Simulation summary

1. Sc3Sn in Pm-3m: LDA+U volume 21.1 Å³/atom
2. rhombohedral Tl4MnSnF12 in R-3m, rhombohedral: PBEsol volume 17.2 Å³/atom
3. tetragonal Lu3Co2Zn in P4/mmm, tetragonal: PBEsol volume 17.7 Å³/atom
4. rhombohedral Mg2Sn5S5Se2 in R3m, rhombohedral, under biaxial strain of -1.6% in the (10-10) plane: PBEsol volume 22.4 Å³/atom
5. Ta3Sn in Pm-3n: r²SCAN+SOC volume 18.5 Å³/atom; vs experiment: volume 18.36 Å³/atom (diffraction)
6. tetragonal BaSr2MgSb2O in I4mm, tetragonal: r2SCAN volume 30.4 Å³/atom
7. tetragonal LuCo2As2 in I4/mmm, tetragonal: r2SCAN volume 15.2 Å³/atom
8. BAl3P4 in Amm2: PET-OMat-S (machine-learned potential) volume 18.5 Å³/atom
9. PO2 in I41/amd: PBEsol volume 9.9 Å³/atom
10. orthorhombic In2Al3As3Sb2 in Imm2, orthorhombic, under biaxial strain of +1.5% in the (001) plane: r2SCAN volume 27.9 Å³/atom
11. tetragonal BaSrZrTaO6 in I-4m2, tetragonal: SevenNet-0 (machine-learned potential) volume 14.4 Å³/atom
12. trigonal Ta3MoN2 in P3m1, trigonal, under biaxial strain of -1.5% in the (0001) plane: r2SCAN volume 12.9 Å³/atom
13. cubic ReSTe in F-43m, cubic, uniaxially strained by -1.5% along [110]: r2SCAN volume 21.5 Å³/atom; vs experiment: unstrained ReSTe (F-43m): volume 21.19 Å³/atom (diffraction)
14. TlGeP in P3m1: rSCAN volume 26.0 Å³/atom
15. VSnS3Se in Ima2, -1% biaxial strain in the (001) plane: PET-OMat-S (machine-learned potential) volume 22.8 Å³/atom
16. orthorhombic In3Ga2P3Sb2 in Imm2, orthorhombic: r2SCAN volume 26.8 Å³/atom
17. hexagonal V4InAlC2 in P-6m2, hexagonal, 6 GPa: PET-OMat-S (machine-learned potential) volume 12.3 Å³/atom
18. Bi2Te3 in R-3m, at 2 GPa: r2SCAN volume 32.3 Å³/atom; vs experiment: Bi2Te3 (R-3m) at ambient pressure: volume 33.95 Å³/atom (diffraction)
19. monoclinic V2S5 (vanadium pentasulfide) in P2_1/m, monoclinic: r²SCAN+D3(BJ) volume 20.0 Å³/atom
20. rhombohedral La3Au2 in R-3c, rhombohedral: PBEsol volume 28.6 Å³/atom
21. SbCl3 in Ama2: rev-vdW-DF2 (remark: doubtful) volume 32.9 Å³/atom
22. monoclinic C6H6S6 in P2_1/c, monoclinic: rVV10 volume 13.3 Å³/atom; vs experiment: volume 14.51 Å³/atom (293 K, diffraction)
23. monoclinic Cs3RbRhO4 in Cm, monoclinic: PET-OMat-S (machine-learned potential) volume 24.9 Å³/atom
24. SiGe in R3m: PET-OMat-S (machine-learned potential) volume 22.0 Å³/atom
25. ICl3 in P-1, at 0.5 GPa: rev-vdW-DF2 volume 28.6 Å³/atom; vs experiment: ICl3 (P-1) at ambient pressure: volume 30.47 Å³/atom (diffraction)
26. Ti2Co2Al in Immm: vdW-DF3-opt1 volume 13.4 Å³/atom
27. Mg3Hg2Se5 in I-4m2, +1.5% biaxial strain in the (001) plane: PBEsol volume 27.4 Å³/atom
28. tetragonal Ag2InGaS4 in I-42m, tetragonal: HSE06 volume 23.1 Å³/atom
29. Pt2NiZn in Pmmm, spins alternating (010) planes: r2SCAN volume 13.7 Å³/atom
30. trigonal Pb3Nb2TiO9 in P-3m1, trigonal: r2SCAN volume 13.0 Å³/atom
31. GeH3F2NOS in P-1, at 0.5 GPa: HSE06+D3 volume 13.3 Å³/atom
32. Ba3RuSb2O6 in P-3m1: CHGNet 0.3.0 (machine-learned potential) volume 18.5 Å³/atom